LAK predicts that MgAl2S4 (space group #227) has a computed widest DOS gap near the Fermi level EF of 3.305 eV and a computed occupied-unoccupied gap of 3.305 eV. Experimentally, MgAl2S4 (Pnma) has a band gap of 4.14 eV (single crystal, 300 K, optical energy gap).
HSE06 hybrid DFT predicts that a sheet of InGaSeTe (space group P3m1) (2 layers) (remark: doubtful) has a valence band maximum below the vacuum level of 5.7 eV.
SevenNet-l3i5+D3(BJ) (machine-learned potential) gives a two-dimensional (2D) nanosheet of In3GaTe2Se2 (space group #8) (1-layer) a cleavage energy of 0.3 J/m2.
r2SCAN+D3(BJ) gives a two-dimensional (2D) nanosheet of 2H-WSSe (3L) a hole conductivity effective mass (directional harmonic mean) of 1.097 m_0.
GGA-PBE predicts that Nb2WTa2 (space group #42) has a DOS within ~0.4 eV of EF of 1.097 states/eV per atom.
GGA-PBEsol gives Ru2P (space group #62) a formation energy per atom of -0.5 eV per atom.
GGA-PBE predicts that a (110)-oriented GaSb surface (film thickness 17.3 Å) has an electron affinity (EA) of 3.8 eV. Measurements on it find an electron affinity of 4.06 eV (single crystal, (110) face, photoelectric threshold minus gap).
r2SCAN meta-GGA gives neutral Va_Pd (next to 2 Li and 10 Pd) in LiPd7 (space group #225) (supercell of 32 atoms) (remark: doubtful) a DOS within ~0.4 eV of EF of 1.098 states/eV per atom.
HSE06 hybrid DFT gives a (11-20)-oriented Hg2Zn2Se2TeS surface (space group #160) (film thickness 10.7 Å) a computed Eg of 1.6 eV.
r2SCAN meta-GGA gives In substituting for Al in gamma-TiAl (space group P4/mmm) (1 in 16) a DOS within ~0.4 eV of EF of 0.779 states/eV per atom.
PET-OMAD-S (machine-learned potential) gives Cd2SSe (space group #186) a mean atomic volume of 26 Å3/atom.
rVV10 predicts that a two-dimensional (2D) nanosheet of B2CTe (space group #160) (2L) has a mean distance to the closest neighbouring atom of 1.801 Å, a geometric thickness (center to center of the outermost atoms) of 9.291 Å and a mean interlayer distance of 6.202 Å.
GGA-PBE predicts that neutral Va_C (site 5 of 5) in Zr3WTiC5 (space group #160) (30 atoms per supercell, pure elements as reference) (remark: doubtful: the cells may differ in a second way, such as a distortion that only some of them made, so their differences needn't come from the stated change) has an E_form of -0.4 eV.
revPBE gives a (010)-oriented Sn3GeSi2 surface (space group #44) (slab thickness 8.6 Å, H-passivated) an electron affinity (EA) of 3.8 eV.
r2SCAN meta-GGA gives neutral Va_O in rutile-type SiO2 (Si-rich environment, 24 atoms per supercell) an E_form of 2.6 eV.
GGA-PBEsol gives the (10-10) surface of ZrSiC2 (space group P63mc) (5.7 Å film) a mean distance to the closest neighbouring atom of 1.902 Å, an extent of the slab's atomic coordinates along the surface normal of 5.291 Å and a smallest interatomic separation of 1.801 Å.
GGA-PBEsol predicts that a (0001)-oriented CoAlO3 surface (space group #148) (film thickness 8.6 Å) has an E_surf of 1.6 J/m2.
PET-OMat-S (machine-learned potential) predicts that a (10-10)-oriented CaGa2 surface (space group #194) (film thickness 3.8 Å) has an E_surf of 0.9 J/m2.
GGA-PBE gives a (110) film of FeAl (about 8 Å thick) a magnetic moment per atom of 0.7 μB/atom.
GGA-PBEsol predicts that Sb substituting for Te (site 4 of 4) in a sheet of Ga3Te2Se (25% Sb) has a lattice constant a of 3.918 Å, a b of 22.53 Å, a geometric thickness (center to center of the outermost atoms) of 5.541 Å, a mean distance between the dopant and its 3 nearest neighbours of 2.660 Å and a ΔA_atom/A_atom of -3.190 %.
PET-OMAD-S (machine-learned potential) gives a (11-20)-oriented CdHgSSe surface (space group #160) (film thickness 6.5 Å) an E_surf of 0.3 J/m2.
GGA-PBEsol gives Mg2Zn2S3Te (space group #38) a hole conductivity effective mass (directional harmonic mean) of 0.400 m_0.
r2SCAN+D3(BJ) predicts that Hf3ZrTeS4Se3 (space group #8) has an energy relative to the composition-weighted average of Hf3ZrS5Se3 and Hf3ZrTe5Se3 in their Cm forms of 3.629 meV/atom.
GGA-PBEsol gives RuCuAl4 (space group #97) (remark: without LO-TO splitting) a highest Γ-point phonon frequency of 367 cm-1.